According to PW91, Zr₃VN₄ [Pm3̄m, no. 221] (+1% biaxial strain parallel to (001)) has a mean density of states in a window of roughly ±0.4 eV centred on EF of 0.282 states/eV per atom and a largest local spin magnetic moment μ_spin of 1.878 Bohr magnetons.

According to r²SCAN, In₅GaSb₆ [C2/m, no. 12] (under 2 GPa) (remark: doubtful) has a mean density of states in a window of roughly ±0.4 eV centred on EF of 0.495 states/eV per atom.

At the GGA-PBEsol level, SbNO [P21/c] (remark: doubtful) shows a mean density of states in a window of roughly ±0.4 eV centred on EF of 0.083 states/eV per atom.

According to r2SCAN+D3(BJ), NbWMo2S8 [Pmm2] (+3% shear strain between [100] and [001]) has a mean density of states in a window of roughly ±0.4 eV centred on EF of 0.270 states/eV per atom, a total energy per atom referenced to zero strain of 4.113 meV/atom and a shearing stress (τ) of 2.458 GPa.

At the GGA-PBE level, AuCuSn2 [P-3m1] shows a mean density of states in a window of roughly ±0.4 eV centred on EF of 0.326 states/eV per atom.

At the DFT-LDA level, MgMn₆Sn₆ [P6/mmm, no. 191] (+2% biaxial strain parallel to (0001)) shows a mean density of states in a window of roughly ±0.4 eV centred on EF of 0.663 states/eV per atom, a spin polarization near the Fermi level of -28.16 % and a largest local spin magnetic moment μ_spin of 2.221 Bohr magnetons. As measured, unstrained MgMn6Sn6 (P6/mmm) has an ordered moment of 2.32 μB (powder, for Mn, 2 K, neutron diffraction).

According to r²SCAN, LiHgSi₁₂ [P6/mmm, no. 191] has a mean density of states in a window of roughly ±0.4 eV centred on EF of 0.209 states/eV per atom.

At the rev-vdW-DF2 level, GaB₅N₃P₃ [P3m1, no. 156] (under 3 GPa) shows a mean density of states in a window of roughly ±0.4 eV centred on EF of 0.101 states/eV per atom.

At the GGA-PBEsol level, Co₃Ni₄Ge₄ [P3m1, no. 156] (+0.5% biaxial strain parallel to (112̄0)) shows a mean density of states in a window of roughly ±0.4 eV centred on EF of 0.843 states/eV per atom, a total energy per atom referenced to zero strain of 0.489 meV/atom and a mean biaxial stress (tension positive) of 1.319 GPa.

At the GGA-PBEsol level, HfTaN2 [C2/m] shows a mean density of states in a window of roughly ±0.4 eV centred on EF of 0.324 states/eV per atom.

According to GGA-PBE, Sc₁₀Ge₃Si₃ [P6̄2m, no. 189] has a mean density of states in a window of roughly ±0.4 eV centred on EF of 0.682 states/eV per atom.

At the BLYP level, MnVO₄ [Cmcm, no. 63] ([100] axis strained uniaxially by +3%) shows a mean density of states in a window of roughly ±0.4 eV centred on EF of 0.425 states/eV per atom, a spin polarization near the Fermi level of -61.18 % and a largest local spin magnetic moment μ_spin of 2.035 Bohr magnetons.

According to GGA-PBEsol, Ta₂NbWO₈ [P1̄, no. 2] has a mean density of states in a window of roughly ±0.4 eV centred on EF of 0.426 states/eV per atom.

According to GGA-PBEsol, Zr₅Sn₃Se [P6₃/mcm, no. 193] (+0.8% biaxial strain parallel to (0001)) has a mean density of states in a window of roughly ±0.4 eV centred on EF of 0.476 states/eV per atom, a total energy per atom referenced to zero strain of 2.275 meV/atom and a mean biaxial stress (tension positive) of 2.173 GPa.

At the GGA-PBEsol level, Nb₂AsP [Cm, no. 8] shows a mean density of states in a window of roughly ±0.4 eV centred on EF of 0.268 states/eV per atom.

According to DFT-LDA, Sr3CdIrO6 [R-3c] (-0.8% biaxial strain in the (0001) plane) (remark: doubtful) has a mean density of states in a window of roughly ±0.4 eV centred on EF of 0.366 states/eV per atom and a spin polarization near the Fermi level of -23.30 %.

According to r²SCAN, WGeSi [Amm2, no. 38] ([010] axis strained uniaxially by -1%) (remark: doubtful) has a mean density of states in a window of roughly ±0.4 eV centred on EF of 0.146 states/eV per atom.

At the GGA-PBE level, WIr₃O₈ [R3̄, no. 148] shows a mean density of states in a window of roughly ±0.4 eV centred on EF of 0.318 states/eV per atom.

At the GGA-PBE level, Sn₂Si₄C₃Ge₃ [P3m1, no. 156] shows a mean density of states in a window of roughly ±0.4 eV centred on EF of 0.175 states/eV per atom.

At the GGA-PBE level, TaNb₆N₇ [R3̄m, no. 166] shows a mean density of states in a window of roughly ±0.4 eV centred on EF of 0.489 states/eV per atom.

At the optB88-vdW level, RuFe₂Pt [P4/mmm, no. 123] (+1% biaxial strain parallel to (001)) shows a mean density of states in a window of roughly ±0.4 eV centred on EF of 1.045 states/eV per atom and a largest local spin magnetic moment μ_spin of 2.509 Bohr magnetons.

At the GGA-PBE level, Li₈CoS₆ [P6₃cm, no. 185] shows a mean density of states in a window of roughly ±0.4 eV centred on EF of 0.390 states/eV per atom, a spin polarization near the Fermi level of -2.48 % and a largest local spin magnetic moment μ_spin of 2.396 Bohr magnetons.

According to r²SCAN, Co₃PtPd₈Ni₄ [R3m, no. 160] has a mean density of states in a window of roughly ±0.4 eV centred on EF of 1.004 states/eV per atom, a spin polarization near the Fermi level of -56.79 % and a largest local spin magnetic moment μ_spin of 2.186 Bohr magnetons.

According to r²SCAN, BiVC₂ [P3m1, no. 156] has a mean density of states in a window of roughly ±0.4 eV centred on EF of 0.379 states/eV per atom.

At the WC level, V₄AlSe₈ [F4̄3m, no. 216] shows a mean density of states in a window of roughly ±0.4 eV centred on EF of 0.411 states/eV per atom and a largest local spin magnetic moment μ_spin of 1.174 Bohr magnetons.

According to DFT-LDA, Sn₂Re₂S₇Se [Pm, no. 6] has a mean density of states in a window of roughly ±0.4 eV centred on EF of 0.369 states/eV per atom.

At the PW91 level, Ga₂ScB₃P₆ [P3m1, no. 156] (remark: doubtful) shows a mean density of states in a window of roughly ±0.4 eV centred on EF of 0.197 states/eV per atom.

According to rev-vdW-DF2, Si₅C₇ [Amm2, no. 38] (under 1.5 GPa) has a mean density of states in a window of roughly ±0.4 eV centred on EF of 0.236 states/eV per atom.

At the DFT-LDA level, WMoRuO9 [P4mm] shows a mean density of states in a window of roughly ±0.4 eV centred on EF of 0.298 states/eV per atom.

At the GGA-PBE level, ReAl₆ [Cmcm, no. 63] ([100] axis strained uniaxially by +1.6%) shows a mean density of states in a window of roughly ±0.4 eV centred on EF of 0.244 states/eV per atom.

At the optB88-vdW level, Pt₂SSe₃ [C2/m, no. 12] (remark: doubtful: it relaxed to a cell whose proportions differ from the given one's by over 8%) shows a mean density of states in a window of roughly ±0.4 eV centred on EF of 0.166 states/eV per atom and an energy relative to the Pm ordering of -0.624 meV/atom.

At the GGA-PBE level, Fe₆Co₅Ni [Cmmm, no. 65] (-1% biaxial strain parallel to (100)) shows a mean density of states in a window of roughly ±0.4 eV centred on EF of 0.860 states/eV per atom, a spin polarization near the Fermi level of -65.18 %, a largest local spin magnetic moment μ_spin of 2.768 Bohr magnetons, a total energy per atom referenced to zero strain of 1.470 meV/atom and a mean biaxial stress (tension positive) of -1.768 GPa.